Simulation summary

formula, symmetry, case, method, remark, formation energy per atom [eV per atom], expt.
monoclinic Ge₂Sb₂SeS₄, "Cm, No. 8", -, GGA-PBE, doubtful: it includes the strain energy of another functional's geometry, -0.2, -
orthorhombic Hf₂Ti₂NbC₅ (hafnium titanium niobium carbide), "Imm2, No. 44", -, LDA, doubtful: it includes the strain energy of another functional's geometry, -0.9, -
Sn2GeSi3N8, Pm, -, vdW-DF, doubtful: it includes the strain energy of another functional's geometry, -0.3, -
orthorhombic intermetallic PtNi₃Al₄, "Cmmm, No. 65", -, MACE-MPA-0 (machine-learned potential), -, -0.7, -
GeBiSbTe4, R3m, -, SevenNet-l3i5 (machine-learned potential), doubtful: it includes the strain energy of another functional's geometry, -0.2, -
tetragonal BaSrCu₄O₄ (barium strontium copper oxide), "I4̄m2, No. 119", -, WC, doubtful: it includes the strain energy of another functional's geometry, -1.4, -
1T-HfS2, P-3m1, -, LDA, -, -1.7, -
corundum-type gallium sesquioxide, -, -, AM05, -, -1.8, "Ga2O3 (monoclinic, C2/m): formation enthalpy -1089.1 kJ/mol (298 K)"
rhombohedral Ni₂STe, "R3m, No. 160", "sheet, 1-layer", PBE+D3(BJ), -, -0.1, -
layered hexagonal AlN, P63/mmc, -, PBE+D3(BJ), doubtful: it includes the strain energy of another functional's geometry, -1.4, "AlN (P63mc): formation enthalpy -318 kJ/mol, or -1.65 eV/atom (298 K, Kubaschewski thermochemical tables)"
cubic Al₃GaSb₄ (aluminum gallium antimonide), "P4̄3m, No. 215", -, r²SCAN, -, -0.3, -
monoclinic Al₃GaO₆ (aluminum gallium oxide), "Cm, No. 8", -, revPBE, doubtful: it includes the strain energy of another functional's geometry, -2.4, -